Volume: calculated and measured

CaMn3O6 (P21/c). Calculations give 10.9 Å³/atom with r2SCAN+U. Measurements give 10.85 Å³/atom (diffraction).

orthorhombic HoCoO3. Calculations give 9.64 Å³/atom with DFT-LDA, 10.38 Å³/atom with GGA-PBE, 10.03 Å³/atom with PBE0, 10 Å³/atom with r2SCANh and 10.08 Å³/atom with r²SCAN. In the lab it is 10.27 Å³/atom (diffraction).

La2Rh7 (P63/mmc). Calculations give 17.81 Å³/atom with r²SCAN. In the lab it is 17.63 Å³/atom (diffraction).

L21 Au2ZrIn. Calculations give 18.95 Å³/atom with GGA-PBEsol, 19.34 Å³/atom with HSE, 19.82 Å³/atom with GGA-PBE, 19.04 Å³/atom with WC and 19.39 Å³/atom with r²SCAN. In the lab it is 19.05 Å³/atom (diffraction).

C6HBr2N3O6 (C2). Calculations give 13.99 Å³/atom with PET-MAD-S 1.6+D3(BJ) (machine-learned potential), 13.94 Å³/atom with r2SCAN+D3(BJ), 13.42 Å³/atom with PBEsol+D3, 14.33 Å³/atom with HSE06+D3(BJ) and 13.81 Å³/atom with rVV10. In the lab it is 14.61 Å³/atom (296 K, diffraction).

C6H6MnN4S2 (P21/c). Calculations give 13.04 Å³/atom with r2SCAN+rVV10. In the lab it is 13.77 Å³/atom (113 K, diffraction).

CsVOF4 (Pnma). Calculations give 18.92 Å³/atom with PBE+U and 17.38 Å³/atom with r²SCAN. Experiment gives 17.43 Å³/atom (diffraction).

Tl2CrO4 (C2/m). Calculations give 17.82 Å³/atom with r²SCAN. In the lab it is 17.84 Å³/atom (292 K, diffraction).

AuOCl (R-3). Calculations give 20.34 Å³/atom with GGA-PBE, 19.42 Å³/atom with r²SCAN, 18.78 Å³/atom with HSE06+D3 and 18.99 Å³/atom with r2SCAN+rVV10. Measurements give 18.98 Å³/atom (diffraction).

Sr11Cd6Sb12 (C2/m). Calculations give 32.2 Å³/atom with r2SCAN+rVV10 and 32.82 Å³/atom with r²SCAN. In the lab it is 32.08 Å³/atom (diffraction).

W2B (I4/mcm). Calculations give 12.26 Å³/atom with r²SCAN, 12.13 Å³/atom with GGA-PBEsol, 12.19 Å³/atom with HSE, 12.13 Å³/atom with HSE12s and 11.89 Å³/atom with DFT-LDA. Experiment gives 12.26 Å³/atom (diffraction).

matlockite (PbClF) (P4/nmm). Calculations give 20.65 Å³/atom with PBE0, 18.91 Å³/atom with DFT-LDA, 19.79 Å³/atom with GGA-PBEsol, 21.08 Å³/atom with GGA-PBE and 20.42 Å³/atom with r²SCAN. Experiment gives 20.32 Å³/atom (diffraction), 20.31 Å³/atom (diffraction) and 20.40 Å³/atom (diffraction).

CuSO4 (Pnma). Calculations give 10.79 Å³/atom with DFT-LDA, 11.36 Å³/atom with r²SCAN, 11.4 Å³/atom with GGA-PBEsol, 11.59 Å³/atom with PBE0 and 12.16 Å³/atom with GGA-PBE. Measurements give 11.36 Å³/atom (diffraction) and 11.27 Å³/atom (100 K, diffraction).

(C4H4N2)(C2I2) (P-1). Calculations give 15.54 Å³/atom with r2SCAN+D4 and 15.1 Å³/atom with r2SCAN+rVV10. Measurements give 15.73 Å³/atom (293 K, diffraction).

Pb2SiO4 (C2). Calculations give 17.32 Å³/atom with r2SCAN+rVV10 and 18.09 Å³/atom with r²SCAN. Experiment gives 16.01 Å³/atom (diffraction).

Sr2FeO3F (P4/nmm). Calculations give 14.63 Å³/atom with MACE-MPA-0 (machine-learned potential), 14.48 Å³/atom with PBE+U, 14.03 Å³/atom with r2SCAN+U, 13.94 Å³/atom with r²SCAN and 14.22 Å³/atom with GGA-PBE. In the lab it is 14.05 Å³/atom (293 K, diffraction).